Computed values

Task: estimate the r2SCAN result for a neutral As antisite on the Al site (As_Al) (site 1 of 3) in Al3InAsSb3 in P1, No. 1 (32 atoms per supercell).
Answer: average outward relaxation of the first-neighbor shell around the defect 0.133 Å and greatest distance moved by any host atom 0.279 Å

Q: What does vdW-DF3-opt2 give for Cu substituting for Be in BeAg2SnSe4 in I-42m (1 in 4)?
A: The calculated occupied-unoccupied gap is 0.000 eV.

Task: estimate the optB88-vdW result for Fe replacing Rh (Fe_Rh) in A15 RhCr3 in Pm-3n, No. 223 (sublattice concentration 1/8).
Answer: density of states N(E) averaged over approximately E_F ± 0.4 eV 1.555 states/eV per atom, spin polarisation in the vicinity of the Fermi level 4.23 %, total spin moment m_s of the cell 6.947 μB and largest on-site spin moment 2.469 μB

Task: estimate the r²SCAN+D3(BJ) result for hafnium tritelluride in P21/m, No. 11.
Answer: compression modulus 37 GPa
In the lab, it shows a bulk modulus of 45.3 GPa (295 K, high-pressure synchrotron powder diffraction).

Q: What does PBEsol give for a neutral Rh antisite on the Pt site (Rh_Pt) in Rh-Pt-Al compound RhPtAl2 in Cmmm, No. 65 (32 atoms per supercell)?
A: The density of states N(E) averaged over approximately E_F ± 0.4 eV is 0.305 states/eV per atom.

Task: estimate the HSE06 result for a (100) slab of hafnium tantalum carbide HfTaC2 in P4/nmm, No. 129 (9.6-Å-thick slab) (remark: doubtful: it includes the strain energy of another functional's geometry).
Answer: surface energy γ 3.67 J/m2

Q: What does LDA give for Mn replacing In (Mn_In) in blue gold (In2Au) (sublattice concentration 1/16)?
A: The density of states N(E) averaged over approximately E_F ± 0.4 eV is 0.370 states/eV per atom, the spin polarisation in the vicinity of the Fermi level is -7.26 %, the total spin moment m_s of the cell is 4.317 μB and the largest on-site spin moment is 4.286 μB.

Q: What does LDA give for a sheet of Sb2STe2 in R-3m, No. 166 (2 monolayers)?
A: The E_vac − E_CBM is 4.58 eV.

Q: What does r2SCAN give for the (10-10) surface of BaMg2 in P63/mmc (17.0 Å film)?
A: The E_vac − E_F is 2.33 eV.

Task: estimate the r²SCAN+D3(BJ) result for I replacing Se (I_Se) in Zn2Ba2O2SeTe in P3m1, No. 156 (sublattice concentration 1/4).
Answer: substitutional energy 1.48 eV

Task: estimate the TM result for a sheet of vanadium selenide V2Se in P4/nmm, No. 129 (2 monolayers).
Answer: density of states N(E) averaged over approximately E_F ± 0.2 eV 0.825 states/eV per atom

Task: estimate the r2SCAN result for the (10-10) surface of Ca3Ag3AsSb2 in P-62m (19.0 Å film).
Answer: surface energy γ 0.86 J/m2